According to MACE-MPA-0 (machine-learned potential), Ce2IrGe (P2_1/m) has an enthalpy of formation of -0.77 eV/atom.
According to r²SCAN, Hf4Ag3PdCu4 (Cmmm) has an enthalpy of formation of -0.15 eV/atom.
According to HSE, La2ScInO6 (P2_1/c) (pressure: 6 GPa) has a longest center-to-vertex distance in the La coordination polyhedron of 2.912 Å and a volume change of -3.355 %.
According to PET-OMat-S+D3(BJ) (machine-learned potential), Be2Si2P3As (P1) (P1 order with 58% unlike pairs) has a bulk modulus of 93 GPa.
At the SCAN0 level, Rb2K2Zn2SnSi (Amm2) shows a calculated smallest valence-to-conduction band gap at the same k-point of 1.698 eV.
At the HSE level, W2Ti2S5Se3 (P3m1) shows a calculated band-gap energy of 0.00 eV.
At the r²SCAN level, KAgGaBO4 (I-4) shows a calculated smallest valence-to-conduction band gap at the same k-point of 2.615 eV.
According to GGA-PBEsol, CoNi2Pd (P4/mmm) (biaxial ε∥ = -2%, (001) plane) has a local orbital moment on the most magnetic species of 0.077 μ_B, a strain energy per atom of 7.599 meV/atom and an average in-plane stress (σxx + σyy)/2 (tensile > 0) of -5.652 GPa.
At the HSE level, K5AgO2Se (P4/mmm) shows an atomic volume of 28.7 A^3/atom.
At the v2-sregTM level, V5Mn4Cu (P4/mmm) (pressure: 6 GPa) shows a DOS within ~0.2 eV of EF of 0.529 states/eV per atom.
At the DFT-LDA level, ordered Ta0.5Nb0.5W (Pmmm) (+3% (001) biaxial strain, out-of-plane dimension fixed) shows a DOS within ~0.2 eV of EF of 0.786 states/eV per atom and a ⟨vF⟩ of 6.072 10⁵ m/s.
At the GGA-PBEsol level, YCoIn5 (P4/mmm) (+2.4% uniaxial strain along [001], other dimensions held) shows a R(589 nm) of 66.03 %, a refractive index n (λ = 589 nm) of 3.672, an extinction coefficient κ (λ = 589 nm) of 4.627, a refractive index n (λ = 193 nm) of 0.711 and an extinction coefficient κ (λ = 193 nm) of 2.266.
At the PET-OMAD-S (machine-learned potential) level, Sc5RhCu4 (P4/mmm) shows a bulk modulus of 98 GPa.
According to r²SCAN, La2AsBi (P4/mmm) has a ρ of 6.981 g/cc and a mean distance to the closest neighbouring atom of 3.220 Å.
At the r²SCAN level, CdMgTiSe4 (I-4) shows a calculated smallest valence-to-conduction band gap at the same k-point of 1.893 eV.
At the GGA-PBEsol level, PtPd2Au (P4/mmm) shows a lowest zone-centre optic mode frequency (negative when imaginary) of 76.57 cm^-1.
At the r²SCAN+D3(BJ) level, C4H9Cl2F3O3PSSb (P2_1/c) shows a calculated smallest valence-to-conduction band gap at the same k-point of 4.517 eV.
At the DFT-LDA level, C14H12F4I2N2 (P2_1/c) shows a calculated band-gap energy of 2.98 eV.
According to HSE, Cu2HgSiSe4 (Pmn2_1) has a calculated smallest valence-to-conduction band gap at the same k-point of 1.078 eV and a median energy of optical transitions of 4.977 eV.
According to HSE, Ti8Mn3Ag (P4/mmm) has an enthalpy of formation of 0.24 eV/atom.
According to LC-ωPBE, Ba2P2O7 (C2/m) has a calculated smallest valence-to-conduction band gap at the same k-point of 12.26 eV and a median energy of optical transitions of 20.34 eV.
At the GGA-PBEsol level, RbBi2NbSe6 (C2/m) shows an atomic volume of 29.7 A^3/atom.
At the r²SCAN level, ordered Ba0.5Sr0.5O2 (C2/m) (pressure: 4 GPa) shows a median energy of optical transitions of 10.67 eV.
According to rev-vdW-DF2, BiSb3S2Se2Te2 (Pm) (-2.4% uniaxial strain parallel to [100]) has a strain energy per atom of 2.981 meV/atom and a uniaxial stress (tension positive) of -1.349 GPa.
According to r²SCAN, Y5CoHg4 (P4/mmm) has a ρ of 8.927 g/cc, a mean distance to the closest neighbouring atom of 3.144 Å, an a-axis length of 3.621 Å, a c-axis lattice parameter of 18.53 Å and an average first-shell bond length around the Hg site of 3.316 Å.
At the HSE level, Ta5Ag (C2/m) shows an enthalpy of formation of 0.14 eV/atom.
At the DD-r²SCANH level, Na2ScSbTe4 (P2/m) shows a calculated band-gap energy of 1.52 eV.
According to MGGAC, Pb2SeTe (Pmn21) has a calculated smallest valence-to-conduction band gap at the same k-point of 0.938 eV. Experiment gives PbSe0.5Te0.5 (alloy, Fm-3m) a band gap of 0.3 eV (300 K, optical gap).
At the HSE level, CdZrSi2O7 (C2) shows a distance from cadmium to the closest atom in its first coordination shell of 2.220 Å and a longest center-to-vertex distance in the Cd coordination polyhedron of 2.273 Å.
According to HSE, InVO4 (Cmcm) (pressure: 15 GPa) has an atomic volume of 10.9 A^3/atom. Experiment gives InVO4 (Cmcm) at ambient pressure a volume of 13.53 Å³/atom (diffraction).
According to vdW-DF-cx, Ag2HgGeO4 (Ama2) (remark: doubtful: it includes the strain energy of another functional's geometry) has an energy difference ΔE with respect to the Fmm2 ordered configuration of 2.734 meV/atom.
At the HSE level, Ba3W2O9 (R-3m) (pressure: 3 GPa) shows a calculated smallest valence-to-conduction band gap at the same k-point of 4.228 eV.